We ran PET-OMAD-S (machine-learned potential) on BaCaCd2Bi4 in Imma and found that its volume is 30 A^3/atom.
We ran PET-OMAD-S (machine-learned potential) on Ti₃Si₂GeN₈ in Cm, #8 (at 10 GPa) and found that its volume is 10 A^3/atom.
We ran MACE-MPA-0 (machine-learned potential) on VPdCoNi in Pmmm and found that its frequency of the lowest Γ-point optical mode (negative values denote imaginary frequencies) is 106.3 cm-1.
When Si₅Ge₆C in P3m1, #156 is calculated with SOGGA, the volume is 20 A^3/atom.
When V5Mn4Cu in P4/mmm (at 3 GPa) is calculated with r²SCAN, the a-axis lattice constant is 2.859 Å, the c-axis length is 14.32 Å, the mass density is 7.632 g/cm3, the average distance from each atom to its closest neighbor is 2.461 Å, the shortest Cu nearest-neighbour distance is 2.538 Å and the maximum distance from Cu to its first-shell neighbors is 2.890 Å.
We ran GGA-PBEsol on ordered Ba₀.₅Sr₀.₅Se₀.₇₅Te₀.₂₅ in I4/mmm, #139 and found that its CBM effective mass is 0.36 m_0.
When Si₂H₆O₂S in Cmcm, #63 is calculated with rVV10, the E_form is -0.3 eV per atom.
When BiSeCl in P2₁/m, #11 is calculated with rev-vdW-DF2, the energy at which optical absorption first reaches 10 per micrometre is 2.373 eV, the reflectivity at 589 nm is 33.93 %, the real part of the complex refractive index at 589 nm is 3.780, the extinction coefficient κ (λ = 589 nm) is 0.189, the real part of the complex refractive index at 193 nm is 0.664 and the extinction coefficient κ (λ = 193 nm) is 1.321.
We ran PET-OMat-S (machine-learned potential) on HgSb2SeSCl2 in Cm (-2% biaxial strain in the (100) plane) (remark: doubtful: it relaxed to a cell whose proportions differ from the given one's by over 8%) and found that its elastic strain energy is 1.936 meV per atom and its mean biaxial stress (tension positive) is -0.509 GPa.
We ran LDA on Al₂B₄N₃As₃ in Amm2, #38 and found that its calculated bandgap is 0.4 eV.
We ran PBE0 on GaB4As3PSb in P1 and found that its calculated smallest direct gap is 3.063 eV.
When Sn5STe4 in Imm2 is calculated with r²SCAN, the volume is 32 A^3/atom.
We ran r²SCAN on YLu₂TaO₇ in Cmcm, #63 (biaxial ε_∥ = +0.75%, (001) plane) and found that its reciprocal of the direction-averaged inverse hole effective mass is 1.601 m_0, its elastic strain energy is 1.164 meV per atom and its mean biaxial stress (tension positive) is 2.476 GPa.
We ran WC on TaAsS in P4/nmm, #129 and found that its calculated bandgap is 0.0 eV.
When Ni12In3Sn in P4/mmm is calculated with SevenNet-l3i5 (machine-learned potential), the bulk modulus B is 157 GPa.
We ran r2SCAN+D3(BJ) on C₃H₅N₉ in P1̄, #2 (+3% (001) biaxial strain, out-of-plane dimension fixed) (remark: doubtful) and found that its reciprocal of the direction-averaged inverse hole effective mass is 5.769 m_0.
We ran LDA on CO₂ in Pa3̄, #205 (at 1 GPa) and found that its volume is 12 A^3/atom. In the lab, CO2 (Pa-3) at ambient pressure shows a volume of 14.82 Å³/atom (150 K, diffraction).
We ran rVV10 on C₂₂F₁₄ in P2₁/c, #14 (biaxial ε_∥ = -1%, (010) plane) and found that its CBM effective mass is 2.27 m_0.
We ran r²SCAN on L12 PtCu₃ (under uniaxial strain of +1.5% in the [110] direction) and found that its mass density is 12.75 g/cm3, its average distance from each atom to its closest neighbor is 2.601 Å, its shortest Cu nearest-neighbour distance is 2.601 Å, its maximum distance from Cu to its first-shell neighbors is 2.645 Å and its average strain perpendicular to the loading direction is -0.530 %.
When NbCo₃Al₂ in P4/mmm, #123 is calculated with MS2, the N(E) within ~0.2 eV of E_F is 0.462 states/eV per atom.
We ran MACE-MPA-0 (machine-learned potential) on PbTa2O6 in Pmma (remark: without LO-TO splitting) and found that its highest Γ-point phonon frequency is 843 cm-1.
When SrMgZnF₆ in P312, #149 (biaxial ε_∥ = -1%, (0001) plane) is calculated with GGA-PBEsol, the elastic strain energy is 1.068 meV per atom and the mean biaxial stress (tension positive) is -1.069 GPa.
When Sc₂ZrPd in P4/mmm, #123 (biaxial ε_∥ = +1%, (001) plane) is calculated with TASK, the Fermi velocity averaged over the Fermi surface is 3.345 10⁵ m/s.
We ran r2SCAN+rVV10 on Mn₄C₂PSe in P6̄m2, #187 and found that its N(E) within ~0.2 eV of E_F is 0.448 states/eV per atom, its degree of spin polarisation around E_F is 8.73 % and its largest atomic spin magnetic moment is 3.059 μB.
We ran LDA on HfPdMn in I4mm, #107 (remark: not the ground state) and found that its magnetic moment is 1.1 μ_B/atom.
We ran HSE06+D3 on OsCl₄ in Cmmm, #65 (biaxial ε_∥ = -1%, (001) plane) and found that its largest atomic spin magnetic moment is 1.477 μB, its elastic strain energy is 0.615 meV per atom and its mean biaxial stress (tension positive) is -0.226 GPa.
We ran r2SCAN+D3(BJ) on BiF4 in P1 and found that its calculated smallest direct gap is 1.686 eV.
We ran GGA-PBEsol on FeRhAg in P4/nmm, #129 (remark: not the ground state) and found that its N(E) within ~0.2 eV of E_F is 1.056 states/eV per atom, its degree of spin polarisation around E_F is -9.96 %, its largest atomic spin magnetic moment is 2.656 μB, its E_MCA (positive: easy axis, negative: easy plane) is 0.054 meV per atom, its MAE per unit volume (positive for easy-axis anisotropy) is 0.626 MJ/m³ and its orbital magnetic moment μ_L of the most magnetic species is 0.068 μB.
We ran HSE on NiAs-type PtSn in P6₃/mmc, #194 ([112̄0]–[11̄00] shear strain: +3.6%) and found that its N(E) within ~0.2 eV of E_F is 0.296 states/eV per atom and its Fermi velocity averaged over the Fermi surface is 12.32 10⁵ m/s.
We ran r²SCAN on Ba₃Ge₂Si₂ in Immm, #71 (at 6 GPa) and found that its volume is 26 A^3/atom.
We ran rev-vdW-DF2 on GeAsS₃ in C2/m, #12 (remark: doubtful) and found that its CBM effective mass is 0.28 m_0.
When α-BaCu₂Se₂ is calculated with LDA, the volume is 20 A^3/atom. Measurements on it find a volume of 21.78 Å³/atom (diffraction).